{"formula": "O3Y2", "sg": "#11", "xc": "PBE", "directionally averaged hole effective mass (harmonic mean) [m_e]": 1.201}
{"formula": "fcc Al", "case": "at 3 GPa", "xc": "r²SCAN", "density of states within about 0.2 eV of the Fermi energy [states/eV per atom]": 0.336, "Fermi velocity averaged over the Fermi surface [10⁵ m/s]": 15.46, "temperature of fusion (T_fus) [K]": 1304, "lab value": "Al (cubic, Fm-3m) at ambient pressure: melting point = 933.5 K"}
{"formula": "Mg4MnO5", "sg": "#139", "case": "+2% biaxial strain in the (001) plane", "xc": "PBE", "density of states within about 0.2 eV of the Fermi energy [states/eV per atom]": 0.036, "spin polarization near the Fermi level [%]": 25.51, "maximum site-projected spin moment [μ_B]": 4.761}
{"formula": "GeO6SnZn2", "sg": "#146", "xc": "PBEsol", "calculated VBM–CBM gap [eV]": 1.38}
{"formula": "ferroelectric NNaO2", "case": "-0.8% uniaxial strain along [001]", "xc": "PBEsol", "lattice parameter a [Å]": 3.556, "lattice constant b [Å]": 5.423, "c lattice constant [Å]": 5.477, "density ρ [g/cm³]": 2.170, "mean nearest-neighbour (NN) spacing [Å]": 1.567, "smallest first-neighbour distance of oxygen [Å]": 1.267, "lab value": "NNaO2 (Imm2): a = 3.502, b = 5.379, c = 5.521 Å (30 K, diffraction, on the paper's own axes); unstrained NNaO2 (Imm2): density = 2.168 g/cm³ (given as specific gravity)"}
{"formula": "GaB2N3", "sg": "Fmm2", "xc": "r²SCAN+rVV10", "density ρ [g/cm³]": 3.608, "mean nearest-neighbour (NN) spacing [Å]": 1.517, "lattice parameter a [Å]": 6.401, "lattice constant b [Å]": 8.165, "c lattice constant [Å]": 4.697, "mean distance d_avg of the 3 nearest atoms from the Ga site [Å]": 1.822}
{"formula": "MgZnO2", "sg": "P3m1", "case": "+1.6% biaxial strain in the (0001) plane", "xc": "LDA", "calculated direct band gap [eV]": 1.640, "lab value": "MgZnO2 (alloy, P63mc): band gap = 4.5 eV (film)"}
{"formula": "SSe3W2", "sg": "#10", "case": "+1% biaxial strain in the (001) plane", "xc": "HSE06@PBE", "calculated VBM–CBM gap [eV]": 1.22}